Calculated properties

Measurements on TeO3 (R-3c) find a band gap of 3.25 eV (VF3-type rhombohedral (phase I, beta-TeO3), powder). TeO3 in R-3c was studied in r²SCANh, where its calculated band gap equals 2.91 eV.